Task: estimate the r2SCAN result for tetragonal LaAgSn₂O₆ [P4/mmm, tetragonal] (8 GPa).
Answer: computed minimum direct energy gap 2.694 eV

Experimentally, unstrained ZnO (hexagonal, P63mc) has a band gap of 3.35 eV.
Task: estimate the B3LYP result for B4 ZnO (biaxially strained by +3% in the (0001) plane).
Answer: computed minimum direct energy gap 2.879 eV

Experimentally, Sr2MgWO6 (I4/m) has an optical gap of 3.6 eV (at room temperature, from the onset of optical absorption).
Q: What does PBE give for cubic Sr₂MgWO₆ [Fm3̄m, cubic]?
A: The computed minimum direct energy gap is 2.915 eV.

In experiments on unstrained BaTiO3 (tetragonal, P4mm), the smallest direct gap is 3.05 eV (single crystal, 298 K, from k^2 extrapolation, optical absorption edge).
Task: estimate the PBEsol0 result for rhombohedral BaTiO₃ (biaxially strained by +3% in the (0001) plane).
Answer: computed minimum direct energy gap 5.141 eV